With DFT-PBE, we obtain for Ba2FeNbO6 [Amm2] (-0.5% biaxial strain in the (001) plane) a density of states within about 0.2 eV of the Fermi level of 0.237 states/eV per atom, a spin polarisation near the Fermi level of -54.17 %, a largest spin moment on one atom of 3.565 μB, an energy relative to the unstrained cell of 0.652 meV/atom and a mean in-plane stress, positive in tension of -1.205 GPa. Calculations on hexagonal Hg [#191] (under uniaxial strain of +1.6% in the [0001] direction) with DFT (LDA) (remark: doubtful) yield a density of states within about 0.2 eV of the Fermi level of 0.171 states/eV per atom. With DFT-PBE, we obtain for rhombohedral TaCr$_{3}$Si$_{4}$ [#146] a density of states within about 0.2 eV of the Fermi level of 0.865 states/eV per atom. With DFT (r2SCAN), we obtain for orthorhombic In$_{3}$Sn [#65] (-0.75% biaxial strain parallel to (010)) a density of states within about 0.2 eV of the Fermi level of 0.411 states/eV per atom, a mean Fermi velocity of 10.83 10⁵ m/s and a mean in-plane stress, positive in tension of -0.633 GPa. With DFT-PBE, we obtain for tetragonal Sr$_{2}$CuWO$_{6}$ [#87] (under uniaxial strain of +1.5% in the [100] direction) a density of states within about 0.2 eV of the Fermi level of 0.127 states/eV per atom, a spin polarisation near the Fermi level of -86.05 %, a largest spin moment on one atom of 0.614 μB, an energy relative to the unstrained cell of 0.932 meV/atom and a uniaxial stress, positive in tension of 1.724 GPa. As measured, unstrained Sr2CuWO6 (I4/m) has an ordered moment of 0.57 μB (for Cu, 3 K, high-flux neutron powder diffraction). Calculations on tetragonal KYIrO$_{4}$ [#107] with DFT-PBE yield a density of states within about 0.2 eV of the Fermi level of 0.690 states/eV per atom and a largest spin moment on one atom of 0.000 μB. Calculations on monoclinic ordered Ta$_{0.25}$Nb$_{0.75}$N [#6] with DFT (LDA) yield a density of states within about 0.2 eV of the Fermi level of 0.298 states/eV per atom. With DFT-PBEsol, we obtain for VMoO5 [I4mm] (at 5 GPa) a density of states within about 0.2 eV of the Fermi level of 0.274 states/eV per atom. With DFT-PBEsol, we obtain for Au a density of states within about 0.2 eV of the Fermi level of 0.283 states/eV per atom, a mean Fermi velocity of 13.37 10⁵ m/s, a shear modulus (Hill average) of 23.99 GPa, a Young's modulus (Hill average) of 68.84 GPa, a Poisson's ratio (Hill average) of 0.435 and a longitudinal speed of sound in a polycrystal of 3.284 km/s. In experiments on it, the shear modulus is 28 GPa (fcc, 293 K), the Young's modulus is 79 GPa (fcc), the Poisson's ratio is 0.42 (hard drawn) and the longitudinal speed of sound is 3.24 km/s (approximate). With DFT (r2SCAN), we obtain for tetragonal NiCu$_{2}$Be [#123] a density of states within about 0.2 eV of the Fermi level of 0.266 states/eV per atom and a mean Fermi velocity of 6.818 10⁵ m/s. With optB88-vdW, we obtain for trigonal ZrMoSe$_{3}$Te [#156] a density of states within about 0.2 eV of the Fermi level of 0.398 states/eV per atom. With optB88-vdW, we obtain for trigonal MnNiAs$_{2}$ [#164] (-3.6% biaxial strain parallel to (0001)) (remark: not the ground state) a density of states within about 0.2 eV of the Fermi level of 0.533 states/eV per atom, a mean Fermi velocity of 4.793 10⁵ m/s, a spin polarisation near the Fermi level of -23.93 % and a largest spin moment on one atom of 2.317 μB. With DFT-PBE, we obtain for rhombohedral TiTa$_{2}$NbN$_{4}$ [#160] (under an applied pressure of 8 GPa) a density of states within about 0.2 eV of the Fermi level of 0.428 states/eV per atom. With DFT-PBEsol, we obtain for MgPbF6 [P4/mmm] a density of states within about 0.2 eV of the Fermi level of 0.330 states/eV per atom. Calculations on tetragonal Fe$_{2}$Pt$_{3}$Ni$_{3}$ [#99] (+1% biaxial strain parallel to (001)) with DFT-PBEsol yield a density of states within about 0.2 eV of the Fermi level of 0.932 states/eV per atom, a spin polarisation near the Fermi level of -54.48 %, a largest spin moment on one atom of 3.043 μB, an energy relative to the unstrained cell of 2.156 meV/atom and a mean in-plane stress, positive in tension of 2.746 GPa. With DFT-PBE, we obtain for monoclinic PtCoNi$_{2}$Si$_{4}$ [#6] (at the lattice parameters of PtPdNi$_{2}$Si$_{4}$) a density of states within about 0.2 eV of the Fermi level of 0.312 states/eV per atom. Calculations on tetragonal Cs$_{2}$InBiCl$_{6}$ [#123] with DFT (r2SCAN) (remark: doubtful) yield a density of states within about 0.2 eV of the Fermi level of 0.165 states/eV per atom. With DFT (r2SCAN), we obtain for CoAuGa2Al2 [R-3m] a density of states within about 0.2 eV of the Fermi level of 0.486 states/eV per atom. With DFT (LDA), we obtain for L12 ZrIr$_{3}$ [#221] a density of states within about 0.2 eV of the Fermi level of 0.720 states/eV per atom and a mean Fermi velocity of 4.993 10⁵ m/s. With DFT-PBE, we obtain for cubic MgLiSn [#216] a density of states within about 0.2 eV of the Fermi level of 0.445 states/eV per atom, a mean Fermi velocity of 8.308 10⁵ m/s, a shear modulus (Hill average) of 12.87 GPa, a Young's modulus (Hill average) of 34.24 GPa, an elastic constant C11 of 48.01 GPa and an elastic constant C12 of 26.33 GPa. With DFT-PBE, we obtain for orthorhombic AlIn$_{3}$Sb$_{2}$Bi$_{2}$ [#42] (+2% [010] uniaxial strain, lateral dimensions fixed) a density of states within about 0.2 eV of the Fermi level of 0.326 states/eV per atom, an energy relative to the unstrained cell of 1.877 meV/atom and a uniaxial stress, positive in tension of 0.989 GPa. Calculations on trigonal AuBiS$_{2}$ [#156] with DFT-PBEsol yield a density of states within about 0.2 eV of the Fermi level of 0.262 states/eV per atom and a mean Fermi velocity of 5.236 10⁵ m/s. With PBE+D3, we obtain for ZnSnN2 [P-6m2] a density of states within about 0.2 eV of the Fermi level of 0.261 states/eV per atom and a mean Fermi velocity of 2.857 10⁵ m/s. Calculations on hexagonal ScNbTe$_{4}$ [#187] with DFT (LDA) yield a density of states within about 0.2 eV of the Fermi level of 0.990 states/eV per atom. Calculations on Si5CGe4 [R3m] (+1% uniaxial strain along [0001]) with DFT (r2SCAN) yield a density of states within about 0.2 eV of the Fermi level of 0.054 states/eV per atom, an energy relative to the unstrained cell of 1.212 meV/atom and a uniaxial stress, positive in tension of 2.076 GPa. With DFT-PBEsol, we obtain for cubic La$_{2}$TiCoO$_{6}$ [#225] a density of states within about 0.2 eV of the Fermi level of 0.224 states/eV per atom, a spin polarisation near the Fermi level of 98.16 % and a largest spin moment on one atom of 0.876 μB. Experimentally, La2TiCoO6 (P21/c) has an ordered moment of 2.88 μB (for Co, 1.5 K, neutron powder diffraction). With DFT-PBEsol, we obtain for hexagonal TiMoN$_{2}$ [#194] (-2% biaxial strain parallel to (0001)) a density of states within about 0.2 eV of the Fermi level of 0.564 states/eV per atom, an energy relative to the unstrained cell of 18.14 meV/atom and a mean in-plane stress, positive in tension of -15.27 GPa. Calculations on τ-MnAl [P4/mmm] with DFT-PBE yield a density of states within about 0.2 eV of the Fermi level of 0.540 states/eV per atom, a mean Fermi velocity of 4.629 10⁵ m/s, a spin polarisation near the Fermi level of -39.57 %, a shear modulus (Hill average) of 83.28 GPa, a Young's modulus (Hill average) of 206.2 GPa and an elastic constant C11 of 286.1 GPa. Calculations on tetragonal ordered GaTe$_{0.6}$S$_{0.4}$ [#139] with PBEsol+D3(BJ) yield a density of states within about 0.2 eV of the Fermi level of 0.348 states/eV per atom. With DFT (r2SCAN), we obtain for tetragonal HfCrC$_{2}$ [#123] (remark: not the ground state) a density of states within about 0.2 eV of the Fermi level of 0.533 states/eV per atom, a mean Fermi velocity of 2.485 10⁵ m/s, a spin polarisation near the Fermi level of 83.43 %, a shear modulus (Hill average) of 119.2 GPa, a Young's modulus (Hill average) of 304.8 GPa and an elastic constant C11 of 462.0 GPa. With vdW-DF-cx, we obtain for TaRu3C4 [Cmmm] a density of states within about 0.2 eV of the Fermi level of 0.637 states/eV per atom. Calculations on trigonal TiS$_{2}$ [#164] with vdW-DF-cx yield a density of states within about 0.2 eV of the Fermi level of 0.168 states/eV per atom and a mean Fermi velocity of 3.130 10⁵ m/s.